First-principles data

With optB86b-vdW, we obtain for ordered CdS₀.₂₅Se₀.₂₅Te₀.₅ (Pm, monoclinic) (remark: doubtful: the gap is so narrow that the bands may be crossed or inverted) a calculated E_g^dir of 0.086 eV.
With r²SCAN, we obtain for InIrAs (F4̄3m, cubic) a D(E) averaged from about 0.2 eV below to about 0.2 eV above E_F of 0.498 states/eV per atom and a mean Fermi velocity ⟨v_F⟩ of 6.207 10⁵ m/s.
With GGA-PBEsol, we obtain for BiZnF₆ (R3̄, rhombohedral) (+1.2% uniaxial strain along [0001]) a cell volume per atom of 16.1 Å³ per atom.
With r²SCAN, we obtain for ordered Cd₀.₅Hg₀.₅WO₄ (P2, monoclinic) (remark: doubtful: it includes the strain energy of another functional's geometry) a ΔE_f of -1.85 eV per atom.
Calculations on ordered ZnS₀.₅Se₀.₅ (P3m1, trigonal) with GGA-PBE yield a cell volume per atom of 21.8 Å³ per atom.
Calculations on HgZn5S5Te (P3m1) with MACE-MPA-0 (machine-learned potential) yield an arithmetic mean of the Voigt and Reuss shear moduli of 19.39 GPa, an E_VRH of 52.43 GPa, an elastic stiffness constant C11 of 84.55 GPa, an elastic stiffness constant C12 of 43.64 GPa, an elastic stiffness constant C13 of 40.86 GPa and an elastic stiffness constant C33 of 115.3 GPa.
With LDA, we obtain for hcp Co (P63/mmc) (remark: without LO-TO splitting) a top zone-centre optical mode of 297 cm⁻¹.
With LDA, we obtain for W₂O₃S₃ (Cmm2, orthorhombic) (-0.5% uniaxial strain along [010]) a calculated band-gap energy of 0.00 eV.
With bond-order (force field), we obtain for zinc-blende ZnTe (+1% biaxial strain in the (111) plane) a total energy per atom referenced to zero strain of 1.629 meV/atom and an average of the two in-plane principal stresses (tension taken as positive) of 0.926 GPa.
With LDA, we obtain for Mn₃MoO₈ (P2/m, monoclinic) (+2% biaxial strain in the (001) plane) a largest atomic spin magnetic moment of 2.909 Bohr magnetons.
Calculations on layered perovskite MoSr₂O₄ (I4/mmm, tetragonal) (at 6 GPa) with LDA yield a cell volume per atom of 13.0 Å³ per atom.
With GGA-PBE, we obtain for MoSi2-type Ni₂Ta a cell volume per atom of 13.2 Å³ per atom. When it is measured, the volume is 13.23 Å³/atom (diffraction).
Calculations on FeBa₃O₄F (I4/mcm, tetragonal) with r²SCAN yield a largest atomic spin magnetic moment of 3.910 Bohr magnetons.
Calculations on YLaN₂ (C2/m, monoclinic) (+2.25% shear strain between [010] and [001]) with GGA-PBE yield a mean nearest-neighbour distance of 2.482 Å, a smallest first-neighbour distance of lanthanum of 2.538 Å and a d_max from La to its first coordination shell of 2.681 Å.
With GGA-PBE, we obtain for CaCN2 (R-3m) a lowest optical-branch frequency at the BZ center (negative for an imaginary mode) of 236.5 cm⁻¹, an ε_∞ (isotropic average) of 3.346, a zero-frequency electronic refractive index (directional average) of 1.829 and an optical anisotropy Δn (n_e − n_o) of 0.501.
With LDA, we obtain for GaB₂N₂As (P3m1, trigonal) (at 2.5 GPa) a D(E) averaged from about 0.2 eV below to about 0.2 eV above E_F of 0.038 states/eV per atom.
Calculations on InAlSb2 (P-4m2) (+1% biaxial strain in the (110) plane) with revTPSS yield an electron effective mass m* of 0.05 mₑ.
Calculations on VWC₂ (Pmm2, orthorhombic) (+1.2% shear strain between [001] and [100]) with r²SCAN yield a D(E) averaged from about 0.2 eV below to about 0.2 eV above E_F of 0.732 states/eV per atom, a mean Fermi velocity ⟨v_F⟩ of 2.909 10⁵ m/s, a total energy per atom referenced to zero strain of 0.761 meV/atom and a τ of 2.062 GPa.
Calculations on GaIrTh (P6̄2m, hexagonal) with r²SCAN yield a D(E) averaged from about 0.2 eV below to about 0.2 eV above E_F of 0.568 states/eV per atom.
Calculations on VWCN (R3m) (+2% uniaxial strain along [0001]) with PW91 yield a D(E) averaged from about 0.2 eV below to about 0.2 eV above E_F of 0.444 states/eV per atom, a mean Fermi velocity ⟨v_F⟩ of 4.417 10⁵ m/s, a total energy per atom referenced to zero strain of 3.815 meV/atom and a σ (uniaxial, tension positive) of 6.120 GPa.
With GGA-PBE, we obtain for ordered Sc₀.₅Al₀.₅N (C2/m, monoclinic) a cell volume per atom of 10.1 Å³ per atom.
With GGA-PBE, we obtain for Ga₄Ni₉Mn₃ (P4/mmm, tetragonal) (-0.8% biaxial strain in the (001) plane) a unit-cell parameter a of 5.328 Å, a cell parameter along the c axis of 6.762 Å, a ρ_calc of 8.407 g/cm^3, a mean nearest-neighbour distance of 2.520 Å, a smallest first-neighbour distance of gallium of 2.519 Å and a d_max from Ga to its first coordination shell of 2.664 Å.
Calculations on W₂NbZrN₄ (Pmm2, orthorhombic) (-1.5% biaxial strain in the (001) plane, other dimensions held) with GGA-PBEsol yield a calculated band-gap energy of 0.00 eV.
With PBE+U, we obtain for V₃KO₈ (P2₁/m, monoclinic) a largest atomic spin magnetic moment of 0.000 Bohr magnetons.
Calculations on ordered ReS₀.₅Se₀.₅Te (P3m1, trigonal) with rev-vdW-DF2 yield a D(E) averaged from about 0.2 eV below to about 0.2 eV above E_F of 0.924 states/eV per atom.
Calculations on CdNa (Pmmn, orthorhombic) (+1.2% uniaxial strain along [100]) with r²SCAN yield a D(E) averaged from about 0.2 eV below to about 0.2 eV above E_F of 0.375 states/eV per atom.
Calculations on PbHfCSn (Pmm2, orthorhombic) with PBE+D3(BJ) yield a D(E) averaged from about 0.2 eV below to about 0.2 eV above E_F of 0.469 states/eV per atom and a mean Fermi velocity ⟨v_F⟩ of 5.059 10⁵ m/s.
Calculations on phenacite-type Ge₃N₄ (+3.6% uniaxial strain along [1-100], other dimensions held) with MACE-MPA-0+D3(BJ) (machine-learned potential) yield a total energy per atom referenced to zero strain of 13.19 meV/atom and a σ (uniaxial, tension positive) of 9.319 GPa.
With GGA-PBE, we obtain for Al₄Ni₃Pt (P4/mmm, tetragonal) (+1.6% biaxial strain in the (001) plane) a unit-cell parameter a of 2.960 Å, a cell parameter along the c axis of 11.72 Å, a ρ_calc of 7.746 g/cm^3, a mean nearest-neighbour distance of 2.538 Å, a smallest first-neighbour distance of platinum of 2.660 Å and a d_max from Pt to its first coordination shell of 3.042 Å.
With GGA-PBE, we obtain for Co₈MoNb₃ (P4̄m2, tetragonal) (at 6 GPa) a unit-cell parameter a of 4.700 Å, a cell parameter along the c axis of 6.648 Å, a ρ_calc of 9.567 g/cm^3, a mean nearest-neighbour distance of 2.464 Å, a smallest first-neighbour distance of niobium of 2.689 Å and a d_max from Nb to its first coordination shell of 2.919 Å.
Calculations on AlB₃As₄ (Imm2, orthorhombic) (at 3 GPa) with r2SCAN+D3(BJ) yield a unit-cell parameter a of 3.480 Å, a b of 24.33 Å, a cell parameter along the c axis of 5.774 Å, a ρ_calc of 4.880 g/cm^3, a mean nearest-neighbour distance of 2.067 Å and a smallest first-neighbour distance of arsenic of 1.894 Å.
With r²SCAN, we obtain for B2 SnSb a ΔE_f of 0.26 eV per atom.